First-principles data

BaAg₂SiSe₄ (I4̄2m, No. 121), +1% equibiaxial strain in (001); HSE06; lattice constant a: 7.169 Å; lattice constant c: 8.303 Å; density: 5.424 g/cm³; mean distance to the nearest neighbour: 2.537 Å; shortest distance from Ba to its first shell of neighbours: 3.431 Å; longest distance from Ba to its first shell of neighbours: 3.435 Å; vs lab value: unstrained BaAg2SiSe4 (tetragonal, I-42m): a = 7.066, c = 8.233 Å, density = 5.631 g/cm³ (calculated from X-ray cell)
RbMg4Sb3 (P4/mmm); PET-OMat-S (machine-learned potential); bulk modulus: 20 GPa
Y₆AlGaN₂ (Fm3̄m, No. 225); r2SCAN+SOC; density of states within about 0.2 eV of the Fermi level: 0.385 states/eV per atom
Ga3Al2PAs4 (R3m), -2.4% uniaxial strain along [11-20]; GFN1-xTB (tight binding); energy relative to the unstrained cell: 3.638 meV/atom; uniaxial stress, positive in tension: -2.179 GPa
ZnLaRu₂Ge₂ (P4mm, No. 99), cell parameters taken from MgLaRu₂Ge₂; r2SCAN; phonon-limited resistivity at 300 K: 81.0 μΩ cm
Al₂Ga₂SbAs₃ (Pmm2, No. 25), biaxially strained by +1.5% in the (001) plane, cell otherwise fixed; HSE06; lowest optical phonon at the zone centre (negative if imaginary): 61.69 cm⁻¹
BaRuPb₂O₆ (R3̄, No. 148); SevenNet-l3i5 (machine-learned potential); volume: 16.8 Å³/atom
Mg2PtAg (P4/mmm); LDA; lowest optical phonon at the zone centre (negative if imaginary): 87.30 cm⁻¹
Ti₄AlAg₃ (I4/mmm, No. 139); HSE06; density of states within about 0.4 eV of the Fermi level: 0.874 states/eV per atom; highest zone-centre vibration of the computed cell: 290.6 cm⁻¹; energy of mixing from TiAl and TiAg in the P4/mmm structure: 3.160 meV/atom
Li3SbS4 (I-42m); PBEsol; formation energy: -0.85 eV/atom
Y₆BiO₁₂ (R3̄, No. 148), under uniaxial strain of -1.6% in the [0001] direction; r2SCAN; mean transverse strain: 0.426 %
NbOClBr₂ (C2, No. 5); r2SCAN+D3(BJ); lowest optical phonon at the zone centre (negative if imaginary): 38.47 cm⁻¹
HfW₂TiO₈ (Imm2, No. 44), cell parameters taken from HfZr₂TiO₈; r2SCAN; calculated band gap: 0.00 eV
ScAuAg (I4mm, No. 107); PBEsol; density of states within about 0.4 eV of the Fermi level: 0.367 states/eV per atom
potassium oxide (P4₂/mnm, No. 136); PBEsol; volume: 25.4 Å³/atom; vs lab value: K2O (Fm-3m): volume = 22.22 Å³/atom (diffraction)
V6RuPd (Pm-3); r2SCAN; lattice constant a: 4.761 Å; density: 7.898 g/cm³; mean distance to the nearest neighbour: 2.430 Å
scandium nitride (P6̄m2, No. 187); HSE06; calculated smallest direct gap: 0.894 eV; vs lab value: ScN (rock-salt, Fm-3m): smallest direct gap = 2.1 eV
V₃Mo₂ (R3̄m, No. 166), under uniaxial strain of -1.5% in the [0001] direction; WC; calculated band gap: 0.00 eV
Sn₃TeS₂Se₃ (P3m1, No. 156); rVV10; lowest optical phonon at the zone centre (negative if imaginary): 18.03 cm⁻¹
B2AsSb (R3m); LDA; calculated smallest direct gap: 1.633 eV
BiSb₃P₄Te₄ (P1, No. 1); MACE-MPA-0+D3(BJ) (machine-learned potential); shear modulus (Hill average): 9.47 GPa; Young's modulus (Hill average): 24.83 GPa; Poisson's ratio (Hill average): 0.311
BaSrTe₂ (P4/mmm, No. 123), under uniaxial strain of +2% in the [001] direction; WC; volume: 39.8 Å³/atom
Li₂MgCdAs₂ (P4̄m2, No. 115); LAK; formation energy: -0.67 eV/atom
Zr6MnIn2 (P-62m); SevenNet-l3i5 (machine-learned potential); volume: 21.6 Å³/atom
Cu₃TaS₃Te (R3m, No. 160); r2SCAN; calculated band gap: 1.76 eV
Ca₂IrInN (P4/mmm, No. 123); optB86b-vdW; density of states within about 0.2 eV of the Fermi level: 0.498 states/eV per atom
W (Im-3m), +0.5% uniaxial strain along [111]; TM; volume: 15.9 Å³/atom; vs lab value: unstrained W (Im-3m): volume = 15.85 Å³/atom (298 K, diffraction)
Cr₃Rh (Pm3̄m, No. 221); rSCAN; volume: 12.0 Å³/atom
RbTlGe₂Cl₆ (R3, No. 146); PBEsol; density: 3.721 g/cm³; mean distance to the nearest neighbour: 2.590 Å; lattice constant a: 7.520 Å; lattice constant c: 17.71 Å; mean distance from the Ge site to its 6 nearest neighbours: 2.673 Å
NaRuF₆ (R3̄, No. 148), +1% equibiaxial strain in (0001); PBEsol (remark: doubtful: two programs disagree under PBEsol); volume: 16.9 Å³/atom
BaCa₂Se₂S (Imm2, No. 44); r2SCAN; volume: 28.8 Å³/atom
La₃YAg₄Te₈ (P1, No. 1); MACE-MPA-0+D3(BJ) (machine-learned potential); volume: 30.6 Å³/atom